Calculated properties

Experiment gives LiNbO3 (R-3) a volume of 11.26 Å³/atom (diffraction). At the HSE06 level, ilmenite-type LiNbO₃ shows a mean atomic volume of 11.1 Å3/atom. According to WC, Li₂PbGeS₃Se (space group Cmc2₁, No. 36) (Cm site ordering, fraction of unlike pairs = 39%) has a calculated band-gap energy of 1.97 eV. According to TASK, C6H22N2O6P2 (space group P21/c) (remark: doubtful) has a harmonic mean of the directional hole effective masses of 5.491 m_0. When Li3SeH (Pm-3m) is measured, a = 3.974 Å (cubic antiperovskite, 300 K, powder XRD). According to r2SCAN, antiperovskite Li₃SeH (remark: doubtful) has a mass per unit volume of 2.778 g/cm3, a ⟨d_NN⟩ of 2.122 angstrom, a unit-cell edge length a of 3.920 angstrom and a ⟨d⟩ from the Li site to its 2 NNs of 1.960 angstrom. According to r2SCAN+rVV10, Hf₄RhCu (space group Cmmm, No. 65) has a formation enthalpy of -0.41 eV/atom. According to r2SCAN, Sc₂FeZn₄Ge₂ (space group I4/mmm, No. 139) has an elastic stiffness coefficient c13 of 70.51 GPa, an elastic stiffness coefficient c33 of 138.1 GPa, an elastic stiffness coefficient c44 of 58.47 GPa, a maximum local spin moment of 2.559 μB, a Poisson's ratio (Hill) of 0.266 and a polycrystalline longitudinal sound velocity of 5.164 km s⁻¹. According to HSE06, Hg₄SSeTe₂ (space group I4̄, No. 82) (+1.6% biaxial strain parallel to (100)) has a calculated band-gap energy of 0.00 eV. According to rev-vdW-DF2, GeTeS₄ (space group P2/m, No. 10) has a formation enthalpy of -0.15 eV/atom. At the PET-OMat-S (machine-learned potential) level, MnCrP₂ (space group P6₃/mmc, No. 194) (with the lattice vectors of MnWP₂) shows a bulk modulus B_0 of 36 GPa. As measured, C4H5BrN2O (P-1) at ambient pressure has a volume of 11.53 Å³/atom (293 K, diffraction). According to PET-OMat-S+D3(BJ) (machine-learned potential), C₄H₅BrN₂O (space group P1̄, No. 2) (external pressure of 1 GPa) has a mean atomic volume of 10.1 Å3/atom. According to PBEsol, HfNiAgAl (space group F4̄3m, No. 216) has a formation enthalpy of -0.20 eV/atom. At the vdW-DF-C09 level, SnSe (space group P2₁/m, No. 11) (-3% strain applied along the [100] axis) shows an electron band mass of 0.20 m_0.